{"compound": "ScNiGe", "space_group": "P63mc", "system": "on the lattice of ScNiSn", "method": "SG4", "mean density of states in a window of roughly ±0.2 eV centred on E_F [states/eV per atom]": 0.741}
{"compound": "ordered AlP0.6Sb0.4", "space_group": "R3m", "method": "PBEsol0", "computed minimum vertical band gap [eV]": 1.868}
{"compound": "Al3AsSb2", "space_group": "I-4m2", "method": "optB86b-vdW", "V/N [Å3/atom]": 27.5}
{"compound": "V2CuGa", "space_group": "P4/mmm", "method": "PET-OMat-S (machine-learned potential)", "C44 [GPa]": 111.7, "ν_VRH": 0.309}
{"compound": "CoV", "space_group": "P4/mmm", "method": "DFT (r2SCAN)", "V/N [Å3/atom]": 11.4}
{"compound": "Ca3NiAl3Si2", "space_group": "P-62m", "method": "OFR2", "formation enthalpy [eV/atom]": -0.48}
{"compound": "ZrTiV2N2", "space_group": "Pm", "method": "PET-OMat-S (machine-learned potential)", "minimum optical phonon frequency ω_min at the Γ point (imaginary modes negative) [cm^-1]": 134.6}
{"compound": "KBaBO3", "space_group": "C2/m", "method": "hybrid DFT (HSE06)", "computed minimum vertical band gap [eV]": 5.253}
{"compound": "AgAlS2", "space_group": "P42/m", "method": "MACE-MPA-0 (machine-learned potential)", "V/N [Å3/atom]": 30.2, "measured": "AgAlS2 (P3m1): volume = 18.14 Å³/atom (diffraction)"}
{"compound": "BaCdAu2Ga", "space_group": "I-4m2", "method": "DFT (r2SCAN)", "remark": "doubtful: two programs disagree under PBEsol", "cell parameter along the c axis [Å]": 11.83}
{"compound": "VZr2TiN4", "space_group": "Cmmm", "method": "mTASK", "remark": "doubtful", "mean density of states in a window of roughly ±0.2 eV centred on E_F [states/eV per atom]": 0.209, "spin polarization ratio near the Fermi energy [%]": -71.01, "maximum spin magnetic moment on a single atom [μ_B]": 2.382}
{"compound": "cubic Mg2Si", "system": "pressurized to 3 GPa", "method": "DFT (LDA)", "V/N [Å3/atom]": 19.5, "measured": "Mg2Si (Fm-3m) at ambient pressure: volume = 21.22 Å³/atom (diffraction)"}
{"compound": "Nb4Ru2Mo3", "space_group": "P-3m1", "method": "DFT (r2SCAN)", "V/N [Å3/atom]": 16.2}
{"compound": "BeZn4Se5", "space_group": "I-4m2", "method": "DFT (r2SCAN)", "harmonic mean of the directional hole effective masses [m₀]": 0.326}
{"compound": "MgCa3O4", "space_group": "Pmmm", "method": "hybrid DFT (HSE06)", "computed minimum vertical band gap [eV]": 5.678}
{"compound": "Ga3AlPAs3", "space_group": "R3m", "method": "DFT (r2SCAN)", "formation enthalpy [eV/atom]": -0.51}
{"compound": "InGa3P2As2", "space_group": "P3m1", "system": "pressurized to 4 GPa", "method": "DFT (r2SCAN)", "minimum optical phonon frequency ω_min at the Γ point (imaginary modes negative) [cm^-1]": 45.73}
{"compound": "BAl3P2As2", "space_group": "Pmm2", "method": "GFN1-xTB (tight binding)", "minimum optical phonon frequency ω_min at the Γ point (imaginary modes negative) [cm^-1]": 23.41}
{"compound": "Au3SF2", "space_group": "Immm", "system": "uniaxial [100] strain of +1.6%", "method": "vdW-DF2", "V/N [Å3/atom]": 19.1}
{"compound": "SrAg2GaGe", "space_group": "I4mm", "method": "MS0", "V/N [Å3/atom]": 21.4}
{"compound": "BaScNi2Si2", "space_group": "P4mm", "method": "hybrid DFT (HSE06)", "remark": "without LO-TO splitting", "highest Γ-point phonon frequency [cm^-1]": 328}
{"compound": "Be4CdZn3S8", "space_group": "P3m1", "method": "DFT (PBEsol)", "minimum optical phonon frequency ω_min at the Γ point (imaginary modes negative) [cm^-1]": 34.94, "orientationally averaged electronic relative permittivity ε_r,∞": 5.784, "direction-averaged lattice contribution to the thermal conductivity at 300 K [W m⁻¹ K⁻¹]": 13.78, "κ_lat ⊥ c at 300 K [W m⁻¹ K⁻¹]": 16.63, "c-axis κ_lat at 300 K [W m⁻¹ K⁻¹]": 8.069, "direction-averaged lattice contribution to the thermal conductivity at 300 K with every element isotopically pure [W m⁻¹ K⁻¹]": 14.50}
{"compound": "PdPtAgAl", "space_group": "I4/mmm", "method": "hybrid DFT (HSE06)", "mean density of states in a window of roughly ±0.2 eV centred on E_F [states/eV per atom]": 0.210}
{"compound": "Ge3Si6C", "space_group": "Cm", "system": "+1.5% uniaxial strain along [001]", "method": "MACE-MPA-0 (machine-learned potential)", "minimum optical phonon frequency ω_min at the Γ point (imaginary modes negative) [cm^-1]": 97.54}